Simulation summary

Compound & Symmetry & Functional & Volume [Å³/atom] & measured \\
\hline
ZnSc4N3 & P63/mmc, No. 194 & r²SCAN & 13.6 & - \\
Hf5CuAl3 & P63/mcm, No. 193 & r²SCAN & 18.9 & - \\
ordered Hg0.5Cd0.5S & I-42d, No. 122 & r2SCAN+rVV10 & 25.3 & - \\
RhPtBe4 & F222, No. 22 & r²SCAN & 10.1 & - \\
Ti6Sn2N & Fm-3m, No. 225 & r²SCAN & 16.1 & - \\
NaNd3Pt8 & R3m & r²SCAN & 19.0 & - \\
In3SnO6 & R3, No. 146 & r²SCAN & 13.1 & - \\
Al2WO6 & P42/mnm, No. 136 & r²SCAN & 9.6 & - \\
TlInTeO6 & P321 & r²SCAN & 12.9 & - \\
NiZnAl2 & P42/mnm, No. 136 & PBEsol & 14.8 & - \\
TaNiAl & Cmcm, No. 63 & r²SCAN & 13.8 & - \\
CuSi2N3 & Cmc21, No. 36 & r2SCAN+rVV10 & 9.8 & - \\
YPaC2 & I41/amd, No. 141 & r²SCAN & 16.7 & - \\
Nb2CuSi2 & Immm, No. 71 & r²SCAN & 14.5 & - \\
Ti3Si & P42/n, No. 86 & r²SCAN & 16.4 & - \\
YMg2N2 & P-3m1, No. 164 & vdW-DF-cx & 13.1 & - \\
Mn3CoNi2 & P4/mmm, No. 123 & r²SCAN & 12.2 & - \\
Ba3TiO5 & I4/mcm, No. 140 & r²SCAN & 17.7 & - \\
Ta2Si & P-62m, No. 189 & r²SCAN & 16.2 & - \\
Mo3N2 & R-3c, No. 167 & rev-vdW-DF2 & 11.3 & - \\
Re20Zn3Al7 & Cmmm, No. 65 & r²SCAN & 14.2 & - \\
Ta5Ga2N & I4/mmm, No. 139 & r²SCAN & 15.7 & - \\
rock salt ZrC & - & r²SCAN & 13.1 & volume 12.98 Å³/atom (298 K, diffraction) \\
Hf2OsZn & P4/mmm, No. 123 & r²SCAN & 17.3 & - \\